HSE06 predicts that Ba1 Cd1 Mg1 Pd1 in No. 160 has a theoretical band gap of 0.00 eV.
PET-OMAD-S (machine-learned potential) predicts that beta-MoGe2 in I4/mmm has a highest zone-center phonon frequency of the computed cell of 250.6 cm^-1.
HSE06 gives YFe2SiGe in I4mm (remark: doubtful: it relaxed to a cell whose proportions differ from the given one's by over 8%) a net magnetic moment μ of 1.12 μB per atom.
r²SCAN predicts that Li2ScBiTe4 in P2/m (remark: doubtful) has an average electron effective mass of 0.69 mₑ.
PBEsol+DMFT predicts that O4 Pt1 Ru1 in No. 65 has a largest local d moment surviving at long times in the paramagnet of 1.280 μB and a max. instantaneous d moment of 1.854 μB.
rev-vdW-DF2 predicts that t-selenium ((0001) biaxial strain, ε = -1%) has a ΔE vs. the undeformed cell of 1.046 meV atom⁻¹ and a mean in-plane normal stress in the tension-positive convention of -0.279 GPa.
HSE06 gives Mn1 Ti2 Tl1 in No. 123 (remark: doubtful: it relaxed to a cell whose proportions differ from the given one's by over 8%) a cell volume per atom of 16.1 Å3/atom.
LDA (VWN) predicts that B2 WMo in Pm-3m (remark: doubtful: it includes the strain energy of another functional's geometry) has an E − E(Cmmm) of -10.91 meV atom⁻¹.
PBEsol gives C1 Rh3 Sm1 in No. 221 a near-Fermi-level density of states (DOS, window half-width ≈ 0.4 eV) of 1.778 states/eV per atom, a spin polarization near E_F of 79.89 % and a maximum atom-resolved spin moment of 5.204 μB.
evGW@r2SCAN gives Mg2 O3 Zn1 in No. 187 ((0001) biaxial strain, ε = +2%) a theoretical direct band gap of 5.448 eV.
r2SCAN+SOC gives Al4 As2 Bi1 N1 in No. 82 a cell volume per atom of 20.6 Å3/atom.
PBEsol gives BaCa3Te4 in Pm-3m a bulk modulus of 38 GPa.
PBEsol gives Fe1 Ti1 in No. 65 a cell volume per atom of 12.6 Å3/atom. Experimentally, Fe1 Ti1 (Pm-3m) has a volume of 13.18 Å³/atom (diffraction).
PBEsol predicts that yttrium orthoaluminate in No. 26 has a formation enthalpy of -3.35 eV/atom. When YAlO3 (perovskite, Pnma) is measured, the formation enthalpy is -1813.4 kJ/mol, or -3.7589 eV/atom (298 K).
rVV10 predicts that Pt2 S3 Se5 Ti2 in No. 6 (uniaxial [001] strain of +0.75%) has a lowest optical phonon frequency at Γ (imaginary shown as negative) of -72.83 cm^-1.
HSE03 gives Au2 Nb1 V1 in No. 123 ((110) biaxial strain, ε = -0.75%) a cell volume per atom of 16.2 Å3/atom.
r2SCAN+D3(BJ) predicts that Hf1 Pt2 Se8 Sn1 in No. 10 (uniaxial [100] strain of -1.2%) has a longest Se bond length in the first coordination shell of 2.692 Å and a ⟨ε_⊥⟩ of 0.344 %.
HSE06 predicts that Ag1 Au5 in No. 189 (under +0.75% shear between [0001] and [11-20]) has a near-Fermi-level density of states (DOS, window half-width ≈ 0.2 eV) of 0.239 states/eV per atom, a ΔE vs. the undeformed cell of 0.083 meV atom⁻¹ and a shear stress τ of 0.194 GPa.
GAM predicts that zirconium germanate in No. 65 has a formation enthalpy of -2.13 eV/atom.
PET-OMat-S (machine-learned potential) gives Mg2 S1 Te3 Zn2 in No. 6 a cell volume per atom of 29.3 Å3/atom.
r²SCAN predicts that Cu1 Ta2 in No. 11 has a near-Fermi-level density of states (DOS, window half-width ≈ 0.2 eV) of 0.892 states/eV per atom.
WC gives Hf2 N1 Zr1 in No. 65 (uniaxial [010] strain of -1.2%) a near-Fermi-level density of states (DOS, window half-width ≈ 0.2 eV) of 0.440 states/eV per atom and a mean Fermi speed of 3.980 10⁵ m/s.
rVV10 gives Bi3SbS3Te3 in Pm (-2.4% uniaxial strain along [010]) a cell volume per atom of 30.7 Å3/atom.
MACE-MPA-0 (machine-learned potential) gives LiYAg2P2 in P-3m1 a bulk modulus of 87 GPa.
r²SCAN predicts that Mo1 Ta2 W2 in No. 107 (uniaxial [100] strain of +3%) has a cell volume per atom of 16.8 Å3/atom.
HSE06 gives WC-type zirconium monotelluride (uniaxial [11-20] strain of -0.75%) a near-Fermi-level density of states (DOS, window half-width ≈ 0.2 eV) of 0.092 states/eV per atom, a ΔE vs. the undeformed cell of 0.404 meV atom⁻¹ and a uniaxial stress (tension positive) of -0.772 GPa.
r2SCAN+D3(BJ) predicts that Ag1 Al1 Se4 Zn2 in No. 121 has a cell volume per atom of 23.3 Å3/atom.
HSE06 predicts that Ag1 Na2 Nb1 O4 in No. 121 (remark: without LO-TO splitting) has a highest Γ-point phonon frequency of 832 cm^-1.
optPBE-vdW predicts that Ca1 O6 Sn1 Te1 in No. 149 (remark: without LO-TO splitting) has a highest Γ-point phonon frequency of 636 cm^-1.
PBEsol predicts that Ir1 Mg1 Pt1 Ti1 in No. 216 has a formation enthalpy of -0.74 eV/atom.
optB88-vdW predicts that Al4 Ti1 in No. 166 has a near-Fermi-level density of states (DOS, window half-width ≈ 0.2 eV) of 0.562 states/eV per atom.
LDA gives MgCrF6 in R-3 (remark: doubtful: it includes the strain energy of another functional's geometry) a formation enthalpy of -3.07 eV/atom.